Computed values

zirconium disulfide (ZrS2), isolated sheet, uniaxial strain εxx = +0.75%, x ∥ shortest lattice vector by GFN1-xTB (tight binding) -> softest optical mode frequency at q = 0 (negative if unstable) 159.7 cm^-1
Sn2PtS5Se (space group Cm) by r²SCAN+rVV10 -> directional harmonic mean hole mass ⟨1/mh*⟩⁻¹ 0.505 m_0
palladium platinum telluride PdPtTe2 (space group P-3m1), P = 1 GPa by GGA-PBEsol -> density of states within about 0.2 eV of the Fermi energy 0.524 states/eV per atom
indium aluminum antimonide In2AlSb3 (space group Imm2), lattice fixed to that of Ga2AlSb3 by GGA-PBE (remark: doubtful) -> electron effective mass 0.30 m_0
ordered W0.5Mo0.5O3 (space group P4cc), -2.4% biaxial strain parallel to (001) by MACE-MPA-0 (machine-learned potential) (remark: without LO-TO splitting) -> highest phonon wavenumber at q = 0 (without LO–TO splitting) 1008 cm^-1
NiSbS4 (space group P2/m) by PET-OMat-S (machine-learned potential) (remark: doubtful: it relaxed to a cell whose proportions differ from the given one's by over 8%) -> softest optical mode frequency at q = 0 (negative if unstable) 100.5 cm^-1
intermetallic FeCoPdNi (space group Pmmm) by PW91 -> density of states within about 0.2 eV of the Fermi energy 0.716 states/eV per atom, avg. Fermi velocity vF 3.496 10⁵ m/s, DOS spin polarization near EF -61.76 %, largest on-site spin moment 2.873 μ_B
GeBiSbTe4 (space group C2/m), -2.4% biaxial strain parallel to (001) by GGA-PBEsol -> E(ε) − E(0) 7.481 meV atom⁻¹, half-trace of the in-plane stress tensor (compression negative) -1.286 GPa
1T-hafnium disulfide, under biaxial strain of -3% in the (0001) plane, other dimensions fixed by PBE+D3(BJ) (remark: without LO-TO splitting) -> highest phonon wavenumber at q = 0 (without LO–TO splitting) 352 cm^-1 [experiment: unstrained HfS2 (1T, P-3m1): highest zone-centre phonon = 340.2 cm⁻¹ (300 K, Raman scattering)]
WSSe, isolated sheet, biaxial in-plane strain ε = +1.2% by PET-OMAD-S (machine-learned potential) -> E(ε) − E(0) 4.665 meV atom⁻¹, avg. in-plane σ2D (tension > 0) 2.045 N/m
ordered ScGa0.5Al0.5O3 (space group P-6m2), under uniaxial strain of +2.4% in the [11-20] direction by GGA-PBEsol -> lattice parameter c 11.52 Å, D_calc 4.374 g/cm3, ⟨dNN⟩ 1.934 Å, shortest Al–neighbor distance in the first coordination shell 1.849 Å, distance from aluminum to the furthest atom in its first coordination sphere 1.900 Å, average Poisson strain -0.797 %
In2AlP2As (space group Imm2), uniaxial ε_[010] = -3%, ε⊥ = 0 by GGA-PBEsol -> softest optical mode frequency at q = 0 (negative if unstable) 64.30 cm^-1
SnSi7 (space group P-43m), -1% biaxial strain in the (001) plane by HSE06 hybrid DFT -> theoretical band gap Eg 0.7 eV
intermetallic Eu2Os3Al10 (space group P4/mbm) by PBE+U -> unit-cell parameter a 8.937 Å, lattice parameter c 6.661 Å
titanium orthosilicate (TiSiO4) (space group Pmc2_1) by SCAN (remark: doubtful) -> directional harmonic mean hole mass ⟨1/mh*⟩⁻¹ 1.681 m_0
HfZrSn2S8 (space group C2/m), +0.5% uniaxial strain along [010] by r2SCAN meta-GGA -> distance from zirconium to the furthest atom in its first coordination sphere 2.618 Å, average Poisson strain -0.117 %